First-principles data

monoclinic Mn2AlP in P2_1; PBEsol (remark: doubtful: it includes the strain energy of another functional's geometry); formation energy: -0.46 eV per atom
GaAl2PAs2 in P3m1, +2.25% biaxial strain in the (0001) plane; rSCAN; computed band gap: 1.24 eV
alpha-Si3N4 in P31c, -1% biaxial strain in the (10-10) plane; HSE06@PBE; computed smallest direct gap: 6.086 eV [experiment: unstrained Si3N4 (P31c): optical gap 5.6 eV (powder, diffuse reflectance edge)]
trigonal Sn2PtS4Se2 in P3m1; HSE06; computed band gap: 0.71 eV
orthorhombic TaW in Cmmm, +2.4% (001) biaxial strain; rev-vdW-DF2 (remark: without LO-TO splitting); highest zone-center phonon frequency: 187 cm⁻¹
tetragonal ZrOS in P4/nmm; GLLB-SC; mean electron effective mass: 0.42 electron masses
monoclinic TaTiW2 in P2/m; PBEsol; mean distance from the Ti site to its 8 nearest neighbours: 2.753 Å
Zn3Ge2 in P4/mbm; PBE; computed band gap: 0.00 eV
monoclinic ScNbP2Cl2 in Pm; PBE+D3(BJ); mean distance from the Cl site to its 3 nearest neighbours: 2.605 Å
cubic magnesium telluride in Fm-3m; GW (G0W0@PBE); computed band gap: 1.22 eV [experiment: MgTe (F-43m): band gap 3.6 eV]
monoclinic WVO4 in P2_1/c, biaxially strained by +1.6% in the (010) plane, cell otherwise fixed; PBE; density of states within about 0.4 eV of the Fermi level: 0.537 states/eV per atom; spin polarisation near the Fermi level: 36.51 %; largest spin moment on one atom: 1.947 μB; energy relative to the unstrained cell: 6.287 meV/atom; mean in-plane stress, positive in tension: 6.090 GPa
trigonal Mo2Ta2S7Se in P3m1; PBE; density of states within about 0.4 eV of the Fermi level: 0.331 states/eV per atom
diamond (carbon), -1.5% [110] uniaxial strain, lateral dimensions fixed; PBE0@PBE; computed band gap: 5.83 eV [experiment: unstrained C (diamond, Fd-3m): band gap 5.33 eV (298 K)]
monoclinic CuInW2O8 in P2; WC (remark: doubtful: it includes the strain energy of another functional's geometry); formation energy: -1.84 eV per atom
hexagonal SnZnS2 in P-6m2; r2SCAN+rVV10+SOC; volume: 27.4 Å³ per atom
rhombohedral Ta3NbCo8 in R3m, (11-20)-layered antiferromagnetic order; PBE; net magnetic moment: 0.00 μB per atom
rock-salt indium mononitride, +2.4% (001) biaxial strain; PBEsol; lowest optical phonon at the zone centre (negative if imaginary): 177.1 cm⁻¹
monoclinic CaAgZn in C2/m, -1.5% (001) biaxial strain; PBEsol; density of states within about 0.2 eV of the Fermi level: 0.550 states/eV per atom; energy relative to the unstrained cell: 3.082 meV/atom; mean in-plane stress, positive in tension: -1.381 GPa
WReS4, atomically thin sheet, uniaxially strained by +2% along a shortest lattice vector; r2SCAN; work function: 4.15 eV
α-SnO in P4/nmm, +3% biaxial strain in the (001) plane, other dimensions held; r2SCAN+rVV10 (remark: doubtful: it includes the strain energy of another functional's geometry); energy relative to the unstrained cell: 38.03 meV/atom
L10 VIr, biaxially strained by +1.5% in the (001) plane, cell otherwise fixed; PET-OMat-S (machine-learned potential); energy relative to the unstrained cell: 10.83 meV/atom; mean in-plane stress, positive in tension: 8.143 GPa
cubic cadmium thioindate in Fd-3m; PBEsol; formation energy: -0.65 eV per atom
orthorhombic W2Ti2Si3Ge in Pmm2; PBEsol; computed band gap: 0.00 eV
GeS, sheet; PBE; lattice constant a: 3.658 Å; lattice constant b: 4.449 Å; mean distance to the nearest neighbour: 2.423 Å; height between the outermost atoms: 2.561 Å; shortest distance from S to its first shell of neighbours: 2.423 Å; longest distance from S to its first shell of neighbours: 2.470 Å